{"compound": "GaAl₃As₃Sb", "space_group": "P3m1", "system": "ε_biax = -2.4% in the (0001) plane", "method": "PET-MAD-S 1.6 (machine-learned potential)", "mean atomic volume [Å3/atom]": 24}
{"compound": "Zr3Mn2Pd", "space_group": "P4/mmm", "method": "r2SCAN-L", "mean atomic volume [Å3/atom]": 17}
{"compound": "MgCuZn₂", "space_group": "I4/mmm", "method": "r²SCAN", "remark": "without LO-TO splitting", "highest phonon wavenumber at q = 0 (without LO–TO splitting) [cm-1]": 302}
{"compound": "AuPbAs", "space_group": "P3m1", "method": "HSE", "enthalpy of formation [eV atom⁻¹]": -0.1}
{"compound": "Al3InSi2O10", "space_group": "Pnn2", "method": "GGA-PBEsol", "lowest zone-centre optic mode frequency (negative when imaginary) [cm-1]": -102.9, "direction-averaged optical dielectric constant": 2.979, "n_avg (long-wavelength limit, mean over directions)": 1.726}
{"compound": "gamma-InSe", "space_group": "R3m", "observed": "band gap = 1.26 eV (300 K, Photoluminescence)", "method": "HSE06+D3(BJ)", "calculated energy gap [eV]": 1.2}
{"compound": "HfTiNbGe", "space_group": "P4mm", "method": "r²SCAN", "enthalpy of formation [eV atom⁻¹]": -0.4}
{"compound": "TaNb₂V₂", "space_group": "Cmcm", "method": "HSE", "remark": "doubtful: it relaxed to a cell whose proportions differ from the given one's by over 8%", "enthalpy of formation [eV atom⁻¹]": 0.0}
{"compound": "Na₂AcYS₄", "space_group": "P2/m", "system": "P = 4.5 GPa", "method": "PET-MAD-S 1.6 (machine-learned potential)", "lowest zone-centre optic mode frequency (negative when imaginary) [cm-1]": 59.87}
{"compound": "Pd2AuInSn", "space_group": "P3m1", "method": "GGA-PBEsol", "density of states within about 0.2 eV of the Fermi energy [states/eV per atom]": 0.405, "isotropically averaged Drude plasma energy [eV]": 6.069, "intraband plasma energy for polarisation parallel to the basal plane [eV]": 6.666, "c-axis Drude plasma frequency [eV]": 4.651, "direction-averaged ρλ [10⁻¹⁶ Ω m²]": 11.36, "ρλ figure of merit for basal-plane transport [10⁻¹⁶ Ω m²]": 9.950}
{"compound": "BaMnGe", "space_group": "P4/nmm", "system": "ε_biax = -3% in the (100) plane", "observed": "unstrained BaMnGe (P4/nmm): ordered moment = 3.7 μB (for Mn, by neutron diffraction)", "method": "TM", "density of states within about 0.2 eV of the Fermi energy [states/eV per atom]": 0.920, "spin polarization near the Fermi level [%]": -32.10, "maximum atom-resolved spin moment [μB]": 3.599}
{"compound": "LuOBr", "space_group": "P4/nmm", "system": "at the lattice parameters of LaOBr", "method": "r²SCAN", "calculated energy gap [eV]": 3.9}
{"compound": "Y₂C₃N₆", "space_group": "C2/m", "system": "ε_biax = -1.5% in the (001) plane", "method": "PET-OMAD-S (machine-learned potential)", "mean atomic volume [Å3/atom]": 12}
{"compound": "ZnMoN₂", "space_group": "P6₃/mmc", "system": "under biaxial strain of +1.5% in the (101̄0) plane, other dimensions fixed", "method": "TM", "E_strained − E_unstrained [meV/atom]": 7.328, "⟨σ_∥⟩ (tension positive) [GPa]": 8.583}
{"compound": "TiTe₂", "space_group": "P6₃mc", "system": "ε_biax = +4.5% in the (0001) plane", "method": "HSE06+D3(BJ)", "density of states within about 0.2 eV of the Fermi energy [states/eV per atom]": 0.337, "E_strained − E_unstrained [meV/atom]": 27.96, "⟨σ_∥⟩ (tension positive) [GPa]": 4.045}
{"compound": "ordered PbSe₀.₅Te₀.₅", "space_group": "P4/nmm", "system": "ε_biax = +0.8% in the (001) plane", "observed": "unstrained PbSe0.5Te0.5 (alloy, Fm-3m): band gap = 0.3 eV (300 K, optical gap)", "method": "HSE", "calculated energy gap [eV]": 0.9}
{"compound": "Nb₃SeTe₈", "space_group": "C2/m", "system": "[100]–[010] shear strain: +2.25%", "method": "r²SCAN", "density of states within about 0.4 eV of the Fermi energy [states/eV per atom]": 0.636}
{"compound": "Lu₄N₂O₃", "space_group": "C2/m", "system": "at the lattice parameters of La₄N₂O₃", "method": "GGA-PBEsol", "remark": "without LO-TO splitting", "highest phonon wavenumber at q = 0 (without LO–TO splitting) [cm-1]": 495}
{"compound": "PdF2-type MgF₂", "system": "P = 8 GPa", "observed": "MgF2 (P42/mnm) at ambient pressure: highest zone-centre phonon = 515 cm⁻¹ (polarized Raman scattering at room temperature)", "method": "r²SCAN", "remark": "without LO-TO splitting", "highest phonon wavenumber at q = 0 (without LO–TO splitting) [cm-1]": 521}
{"compound": "Ag2CdSe4", "space_group": "I41/a", "method": "r²SCAN", "enthalpy of formation [eV atom⁻¹]": -0.1}
{"compound": "KBrF₂", "space_group": "P6₃/mmc", "method": "HSE", "mean atomic volume [Å3/atom]": 25}
{"compound": "ZnHg₄SSeTe₃", "space_group": "Cm", "method": "r2SCAN+D4", "enthalpy of formation [eV atom⁻¹]": -0.3}
{"compound": "Hf₃MoN₄", "space_group": "I4/mmm", "method": "PET-OMAD-S (machine-learned potential)", "enthalpy of formation [eV atom⁻¹]": -1.5}
{"compound": "SrCu₂Ga", "space_group": "R3̄m", "method": "SCAN", "density of states within about 0.2 eV of the Fermi energy [states/eV per atom]": 0.430, "average electron speed at the Fermi level [10⁵ m/s]": 6.829}
{"compound": "Ag₂Zn", "space_group": "I4/mmm", "system": "ε_biax = +2.4% in the (100) plane", "method": "HSE12s", "mean atomic volume [Å3/atom]": 17}
{"compound": "Ag₃VTe₄", "space_group": "P4̄3m", "method": "GGA-PBEsol", "mean atomic volume [Å3/atom]": 31}
{"compound": "In₂ZrF₆", "space_group": "C2/m", "system": "under uniaxial strain of -2% in the [100] direction", "method": "GGA-PBEsol", "remark": "without LO-TO splitting", "highest phonon wavenumber at q = 0 (without LO–TO splitting) [cm-1]": 569}
{"compound": "Ta₂W", "space_group": "P4/nmm", "method": "r²SCAN", "lowest zone-centre optic mode frequency (negative when imaginary) [cm-1]": 75.25}
{"compound": "Fe₉Zn₂Cd", "space_group": "Cmmm", "method": "TM", "remark": "doubtful: it includes the strain energy of another functional's geometry", "mixing enthalpy with respect to P4/mmm Fe₃Zn and P4/mmm Fe₃Cd [meV/atom]": 55.36}
{"compound": "MgCN₂", "space_group": "R3̄m", "method": "DFT-LDA", "mean atomic volume [Å3/atom]": 11}
{"compound": "Ga₂Al₄N₅P", "space_group": "P3m1", "system": "under biaxial strain of +2.25% in the (112̄0) plane, other dimensions fixed", "method": "r²SCAN", "remark": "without LO-TO splitting", "highest phonon wavenumber at q = 0 (without LO–TO splitting) [cm-1]": 770}
{"compound": "Ga₃AlPBi₃", "space_group": "Pmm2", "method": "BEEF-vdW", "mean atomic volume [Å3/atom]": 30}